First-principles data

DFT-PBEsol predicts that platinum digermanide [Fm-3m] has a volume of 18 Å³ per atom. In the lab, PtGe2 (Pnnm) shows a volume of 17.39 Å³/atom (diffraction).
SevenNet-0 (machine-learned potential) predicts that BeZn$_2$CdS$_4$ [P-42m] has a volume of 20 Å³ per atom.
r2SCAN+D3(BJ) predicts that V3Zn6Al2Ga [C2/m] (at 6 GPa) has a volume of 13 Å³ per atom.
DFT-HSE06 predicts that Ta$_4$Mo$_3$ [P6/mmm] has a volume of 17 Å³ per atom.
DFT (LDA) gives CaGe [Cmcm] a volume of 23 Å³ per atom.
r2SCAN+D3(BJ) gives α-AuO$_2$F$_6$ (at a pressure of 3 GPa) a volume of 12 Å³ per atom. When AuO2F6 (P-1) at ambient pressure is measured, the volume is 13.06 Å³/atom (diffraction).
TM predicts that alpha-Sn [Fd-3m] (-1.2% biaxial strain in the (001) plane) has a volume of 34 Å³ per atom. As measured, unstrained Sn (Fd-3m) has a volume of 34.19 Å³/atom (diffraction).
MACE-MPA-0 (machine-learned potential) gives dicopper antimonide [Fm-3m] a volume of 19 Å³ per atom. In experiments on Cu2Sb (P4/nmm), the volume is 16.28 Å³/atom (diffraction).
PET-OMAD-S (machine-learned potential) gives MgTiCu4 [Cmmm] a volume of 13 Å³ per atom.
HSEsol predicts that MnCu2Ga [Fm-3m] has a volume of 13 Å³ per atom.
optB88-vdW predicts that NbAu2 [P6/mmm] (at 12 GPa) has a volume of 17 Å³ per atom. As measured, NbAu2 (P6/mmm) at ambient pressure has a volume of 16.89 Å³/atom (diffraction).
MACE-MPA-0 (machine-learned potential) predicts that NbTi$_3$N$_4$ [Pmmm] has a volume of 10 Å³ per atom.
BEEF-vdW predicts that Ba$_4$LiZn$_3$Ge$_4$ [I-42m] has a volume of 28 Å³ per atom.
DFT-HSE06 predicts that dicopper selenide [Pn-3m] has a volume of 24 Å³ per atom. In experiments on Cu2Se (F-43m), the volume is 16.60 Å³/atom (diffraction).
DFT-PBEsol gives BaIrGe$_2$ [R-3m] a volume of 22 Å³ per atom.
DFT-r2SCAN gives In$_4$Co [I4/mmm] a volume of 22 Å³ per atom.
BEEF-vdW predicts that ZrPt$_2$Zn [P4/mmm] has a volume of 17 Å³ per atom.
optB86b-vdW predicts that CoPt$_3$ [I4/mmm] has a volume of 14 Å³ per atom. In the lab, CoPt3 (Pm-3m) shows a volume of 14.06 Å³/atom (diffraction).
optB88-vdW gives GaAl$_3$N$_2$Sb$_2$ [P3m1] a volume of 19 Å³ per atom.
DFT-r2SCAN gives Lu$_3$HfPd$_4$ [Cm] a volume of 20 Å³ per atom.
optB86b-vdW predicts that Hf3Co2Cu [P4/mmm] has a volume of 16 Å³ per atom.
PET-MAD-S 1.6 (machine-learned potential) predicts that CsRbGeCl$_4$ [I4mm] has a volume of 33 Å³ per atom.
DFT-r2SCAN predicts that CaTlInBrCl$_3$ [Cm] has a volume of 33 Å³ per atom.
DFT-HSE06 predicts that Ba$_2$SrAs$_2$ [P-3m1] (under biaxial strain of -1.5% in the (0001) plane) has a volume of 36 Å³ per atom.
SOGGA predicts that LuCoSi [P4/nmm] has a volume of 16 Å³ per atom.
r2SCAN+rVV10+SOC gives Be$_3$MgSeTe$_3$ [R3m] a volume of 23 Å³ per atom.
DFT-PBEsol gives Ti$_6$As [P-31m] a volume of 18 Å³ per atom.
DFT-HSE06 predicts that beta-platinic oxide [Pnnm] (uniaxially strained by -4.5% along [001]) has a volume of 10 Å³ per atom.
PET-OMat-S (machine-learned potential) predicts that CaZn2Ag2 [I4/mmm] has a volume of 21 Å³ per atom.
PET-OMat-S (machine-learned potential) gives MnPb$_2$ [I4/mcm] (remark: not the ground state) a volume of 24 Å³ per atom.
HISS predicts that Ga$_4$Sb$_3$P [P-43m] (uniaxially strained by -3% along [111]) has a volume of 26 Å³ per atom.
vdW-DF-cx predicts that In2AlN3 [P3m1] (at 5 GPa) has a volume of 14 Å³ per atom.